Calculated properties

According to r2SCAN, Co$_2$RhSc$_3$ in I4/mmm (1.5 GPa) has a total magnetic moment per atom of 0.1 Bohr magnetons per atom.

At the LDA level, HfMnRhNi in F-43m shows a total magnetic moment per atom of 1.0 Bohr magnetons per atom.

At the PBEsol+SOC level, Pd$_2$Pt$_2$Co in I4/mmm shows a total magnetic moment per atom of 0.6 Bohr magnetons per atom.

Measurements on FePd3 (Cu3Au type, Pm-3m) at ambient pressure find a saturation moment per atom of 1.1 μB (polycrystal, atomically ordered, extrapolated to 0 K, magnetisation). At the WC level, L12 FePd3 in Pm-3m (at 5 GPa) shows a total magnetic moment per atom of 1.1 Bohr magnetons per atom.

According to PBEsol, Hg$_8$NbMn$_3$ in P3m1 (10 GPa) has a total magnetic moment per atom of 0.8 Bohr magnetons per atom.

When Pt3Cr (Pm-3m) is measured, the net moment is 0.63 μB/atom (from the magnetisation, on an annealed alloy). At the r2SCAN level, Pt$_3$Cr in I4/mmm (magnetic moments reversed on every other (110) plane) shows a total magnetic moment per atom of 0.0 Bohr magnetons per atom.

According to LDA, V$_3$Se$_2$Te$_4$ in P3m1 (remark: doubtful: the smearing may have much effect on the result) has a total magnetic moment per atom of 0.2 Bohr magnetons per atom.

According to WC, Ba2CoZnO2S2 in P3m1 (on the lattice of Sr2CoZnO2S2) has a total magnetic moment per atom of 0.4 Bohr magnetons per atom.

According to r2SCAN, Ag$_3$FeF$_7$ in Cmmm (under +5.4% shear between [100] and [001]) has a total magnetic moment per atom of 0.4 Bohr magnetons per atom.

At the PBEsol level, paramontroseite vanadium dioxide ((010) biaxial strain, ε = -1.6%) shows a total magnetic moment per atom of 0.3 Bohr magnetons per atom.

At the HISS level, BiGd$_4$SbN$_4$ in P4/mmm shows a total magnetic moment per atom of 2.4 Bohr magnetons per atom.

At the LDA+U level, C14H8Fe2N6O4S4 in P-1 (at 2 GPa) shows a total magnetic moment per atom of 0.1 Bohr magnetons per atom.

At the optB86b-vdW level, Cd$_2$ZnTi in P4/mmm (using the TiZnIn$_2$ cell parameters) shows a total magnetic moment per atom of 0.0 Bohr magnetons per atom.

According to optPBE-vdW, HfVSi in P-62m has a total magnetic moment per atom of 0.2 Bohr magnetons per atom.

At the HISS level, ErKS$_2$ in P6$_3$/mmc shows a total magnetic moment per atom of 0.8 Bohr magnetons per atom.

At the N12 level, VZr$_3$O in Cmcm (magnetic moments reversed on every other (001) plane) shows a total magnetic moment per atom of 0.0 Bohr magnetons per atom.

At the PBEsol level, Co2Au10InSn3 in Cm (spins ferromagnetic) shows a total magnetic moment per atom of 0.2 Bohr magnetons per atom.

At the MS2 level, IrCr$_5$ in P4/mmm (remark: doubtful: the run may have ended in a false, metastable or unconverged electronic or spin state) shows a total magnetic moment per atom of 0.5 Bohr magnetons per atom.

Experimentally, unstrained PtCo (P4/mmm) has a net moment of 1.2 μB/atom. At the r2SCAN level, fct PtCo (under +2.25% shear between [100] and [001]) shows a total magnetic moment per atom of 1.2 Bohr magnetons per atom.

According to PBEsol+SOC, IrNi7 in Fm-3m has a total magnetic moment per atom of 0.5 Bohr magnetons per atom.

According to BLYP, MnGe$_3$SSe$_3$ in Cm (remark: not the ground state) has a total magnetic moment per atom of 0.6 Bohr magnetons per atom.

At the vdW-DF level, Ti$_5$Co$_6$Ta in Cmmm shows a total magnetic moment per atom of 0.5 Bohr magnetons per atom.

At the HSE06 level, NdLuO$_2$ in R$\bar{3}$m shows a total magnetic moment per atom of 0.9 Bohr magnetons per atom.

At the PBEsol+SOC level, MoCu3Co2 in P-6m2 shows a total magnetic moment per atom of 0.6 Bohr magnetons per atom.